Simulation summary

formula	symmetry	case	theory	remark	magnetization M [Bohr magnetons per atom]	lab value
Cr1 Mg1 O6 Te1	P312	-	PBEsol+SOC	doubtful	0.00	-
Ba2V2Se2OF2	I4/mmm	-	PBEsol+SOC	not the ground state	0.55	-
KIrF₆ (potassium hexafluoroiridate(V))	R3̄m	-	PBEsol+SOC	-	0.12	-
Fe5 Ir1	Cmmm	-	DFT (LDA)	-	2.15	-
MnPt5	Cmmm	+2% biaxial strain in the (010) plane	r2SCAN+rVV10	-	0.86	-
Fe2 Ge1 Si1 Y1	I4mm	-	DFT-r2SCAN	doubtful: it relaxed to a cell whose proportions differ from the given one's by over 8%	1.02	-
Mo2 Nb1 O6 Ti1	R3	-	DFT-PBEsol	-	0.07	-
BaSrCrTaO6	F-43m	at 4 GPa	mBJ	not the ground state	0.30	-
Ba2 Mn1 O6 Ti1	Fm3̄m	in the Ba₂ZrMnO₆ lattice	DFT-PBEsol	-	0.30	-
L12-ordered Fe₃Pt	-	(110) biaxial strain, ε∥ = +2.4%, ε⊥ = 0	DFT (LDA)	-	2.12	unstrained Fe0.75Pt0.25 (Pm-3m): saturation moment per atom 2.15 μB
L21 TaCo₂Al	-	(001) biaxial strain, ε∥ = -2.25%, ε⊥ = 0	DFT-r2SCAN	-	0.50	unstrained TaCo2Al (L2_1, Fm-3m): saturation moment per atom 0.375 μB
Ag1 Ba1 Na1 Se4 V1	I4̄	-	TM	-	0.12	-
Al2 Fe1 Ir2 Pd1 Ti2	P4̄m2	-	DFT (LDA)	-	0.07	-
Fe6 Ge1 Tl1	P4/mmm	-	r2SCAN+rVV10	-	1.93	-
Cr2 F6 Sr1	P3̄1m	-	DFT-PBEsol	-	0.89	-
Ag3 Dy1 Ga2	P6/mmm	in the DyCu₃Ga₂ lattice	DFT-r2SCAN	-	0.81	-